First-principles data

Task: estimate the LDA result for SnAu$_2$Hf (space group Fm$\bar{3}$m, No. 225).
Answer: lowest optical-branch frequency at the BZ center (negative for an imaginary mode) 86.16 cm^-1

Q: What does vdW-DF-C09 give for Ag$_2$PbS$_2$ (space group P$\bar{3}$m1, No. 164)?
A: The elastic Debye temperature θ$_D$ is 200.0 K.

Q: What does r2SCAN give for WCo2Al (space group P4/mmm)?
A: The electronic density of states near the Fermi level (within about 0.2 eV) is 0.358 states/eV per atom, the Fermi-surface average of v$_F$ is 4.721 10⁵ m/s, the Hill shear modulus is 154.3 GPa, the E$_{VRH}$ is 384.0 GPa, the single-crystal elastic constant C11 is 487.6 GPa and the single-crystal elastic constant C12 is 118.1 GPa.

Q: What does r2SCAN give for shandite-type Sn$_2$Ni$_3$S$_2$ (space group R$\bar{3}$m, No. 166)?
A: The enthalpy of formation is -0.40 eV atom⁻¹.

Task: estimate the r2SCAN result for AlScYN$_3$ (space group P3m1, No. 156) (-1% equibiaxial strain in (0001)).
Answer: volume 11.2 Å3/atom

Task: estimate the r2SCAN result for half-Heusler lithium zinc phosphide.
Answer: volume 15.5 Å3/atom
Experimentally, it has a volume of 16.08 Å³/atom (diffraction).

Q: What does PBEsol give for rock-salt zirconium nitride (pressurized to 2.5 GPa)?
A: The bulk modulus is 281 GPa.
When ZrN (cubic rocksalt, Fm-3m) at ambient pressure is measured, the bulk modulus is 249 GPa.

Q: What does PET-OMat-S (machine-learned potential) give for TiCuCoAl (space group P4mm)?
A: The enthalpy of formation is -0.37 eV atom⁻¹.

Task: estimate the PBEsol result for Ga$_4$P$_3$N (space group P$\bar{4}$3m, No. 215) (remark: doubtful).
Answer: electronic density of states near the Fermi level (within about 0.4 eV) 0.043 states/eV per atom

Q: What does PBE give for AuIn2 (space group Fm-3m) (+3% biaxial strain in the (111) plane)?
A: The electronic density of states near the Fermi level (within about 0.2 eV) is 0.369 states/eV per atom, the Fermi-surface average of v$_F$ is 11.14 10⁵ m/s and the average in-plane stress (tensile positive) is 2.622 GPa.

Task: estimate the r2SCAN result for full-Heusler SnPd$_2$Sc.
Answer: volume 17.6 Å3/atom
In experiments on SnPd2Sc (Fm-3m), the volume is 17.19 Å³/atom (diffraction).

Task: estimate the PBEsol result for akimotoite (magnesium metasilicate) (pressurized to 12 GPa) (remark: doubtful).
Answer: directionally averaged hole effective mass (harmonic mean) 2.253 m0